As measured, Na3Sc(BO3)2 (P21/c) has a volume of 11.13 Å³/atom (153 K, diffraction). Calculations on Na3Sc(BO3)2 (space group P-1) with r2SCAN yield an average volume per atom of 11 Å^3/atom.

Calculations on Lu2CuPS2 (space group C2) with r2SCAN yield an average volume per atom of 20 Å^3/atom.

Measurements on Re (P63/mmc) find a volume of 14.71 Å³/atom (diffraction). Calculations on Re (rhenium) (space group Pm-3n, No. 223) (non-spin-polarized) with PBE yield an average volume per atom of 15 Å^3/atom.

When RbNiCl3 (P63/mmc) is measured, the volume is 24.74 Å³/atom (diffraction). Calculations on hexagonal perovskite rubidium nickel chloride with r2SCAN yield an average volume per atom of 25 Å^3/atom.

With r2SCAN, we obtain for RhPaP (space group P-3m1, No. 164) an average volume per atom of 18 Å^3/atom.

Calculations on ordered Cs<sub>0.5</sub>K<sub>0.5</sub>AuS<sub>2</sub> (space group P4/m, No. 83) with r2SCAN yield an average volume per atom of 27 Å^3/atom.

With r2SCAN, we obtain for Li4Sb2S5 (space group C2/m) an average volume per atom of 21 Å^3/atom.

With PBE, we obtain for GdCuO2 (space group R-3m) an average volume per atom of 16 Å^3/atom.

Calculations on Rb2NiF4 (space group I4/mmm) with r²SCAN+U yield an average volume per atom of 16 Å^3/atom.

Experimentally, RbAuO2 (Cmcm) has a volume of 20.89 Å³/atom (diffraction). With r²SCAN+rVV10, we obtain for RbAuO2 (space group Cmcm) an average volume per atom of 21 Å^3/atom.

Calculations on Be<sub>8</sub>Ni (space group I4/mmm, No. 139) with r2SCAN yield an average volume per atom of 8 Å^3/atom.

With r2SCAN, we obtain for MnTl<sub>4</sub>S<sub>3</sub> (space group P3m1, No. 156) an average volume per atom of 30 Å^3/atom.

Calculations on ReMnPb<sub>2</sub>O<sub>6</sub> (space group I4mm, No. 107) with r²SCAN+U yield an average volume per atom of 14 Å^3/atom.

With r2SCAN, we obtain for AlCa<sub>3</sub> (space group P6<sub>3</sub>/mmc, No. 194) an average volume per atom of 32 Å^3/atom.

When NiV2O6 (P-1) is measured, the volume is 10.88 Å³/atom (diffraction). With r2SCAN, we obtain for NiV2O6 (space group P21/c) an average volume per atom of 10 Å^3/atom.

With r2SCAN, we obtain for AcSbSiO<sub>6</sub> (space group P312, No. 149) an average volume per atom of 13 Å^3/atom.

Calculations on Tl<sub>3</sub>BrCl<sub>2</sub> (space group P-3m1, No. 164) with r²SCAN+rVV10 yield an average volume per atom of 28 Å^3/atom.

Measurements on Li2Te2O5 (P21/c) find a volume of 13.79 Å³/atom (diffraction). Calculations on Li<sub>2</sub>Te<sub>2</sub>O<sub>5</sub> (lithium ditellurite) (space group C2/c, No. 15) with r²SCAN+rVV10 yield an average volume per atom of 13 Å^3/atom.

Calculations on AuAg<sub>2</sub>CsTe<sub>2</sub> (space group P1, No. 1) with rev-vdW-DF2 yield an average volume per atom of 31 Å^3/atom.

Calculations on CuAlSnS4 (space group Imma) with r2SCAN yield an average volume per atom of 19 Å^3/atom.

With r²SCAN+U+rVV10, we obtain for K2WNCl5 (space group I4mm) an average volume per atom of 25 Å^3/atom.

With r²SCAN+U, we obtain for Mn<sub>2</sub>Na<sub>3</sub>Cl<sub>5</sub>F<sub>2</sub> (space group C2/m, No. 12) an average volume per atom of 21 Å^3/atom.

Calculations on BiMg<sub>2</sub>I (space group I-42d, No. 122) with PBE yield an average volume per atom of 39 Å^3/atom.

With PBE, we obtain for FeReTi<sub>2</sub> (space group Fm-3m, No. 225) an average volume per atom of 14 Å^3/atom.

With r2SCAN, we obtain for UAu2Bi6 (space group R-3m) an average volume per atom of 32 Å^3/atom.

When Rb2S (Fm-3m) is measured, the volume is 37.31 Å³/atom (diffraction). Calculations on antifluorite Rb2S (space group Fm-3m) with HSE06 yield an average volume per atom of 39 Å^3/atom.

With r2SCAN, we obtain for AgMg<sub>2</sub>Gd (space group Fm-3m, No. 225) an average volume per atom of 22 Å^3/atom.

With PBE, we obtain for Ru<sub>2</sub>SnS<sub>4</sub> (space group Fd-3m, No. 227) an average volume per atom of 20 Å^3/atom.

In experiments on CePdSn (Pnma), the volume is 23.61 Å³/atom (diffraction). With r2SCAN, we obtain for CePdSn (space group Pnma) an average volume per atom of 24 Å^3/atom.

With r2SCAN, we obtain for NiK<sub>2</sub>Sb<sub>2</sub> (space group Cmcm, No. 63) an average volume per atom of 31 Å^3/atom.

Calculations on Be<sub>2</sub>Mn<sub>2</sub>RbAs<sub>3</sub> (space group P4mm, No. 99) with r²SCAN+rVV10 yield an average volume per atom of 20 Å^3/atom.

Measurements on YKCs2F6 (Fm-3m) find a volume of 21.06 Å³/atom (diffraction). Calculations on YKCs<sub>2</sub>F<sub>6</sub> (space group Fm-3m, No. 225) with HSE06 yield an average volume per atom of 22 Å^3/atom.